First-principles data

According to DFT (r2SCAN), MnBaGe (No. 129) (remark: doubtful: it relaxed to a cell whose proportions differ from the given one's by over 8%) has a volume of 32 Å³/atom. As measured, it has a volume of 26.73 Å³/atom (diffraction).

According to r2SCAN+rVV10, NiAuSn2 (P-3m1) has a volume of 19 Å³/atom.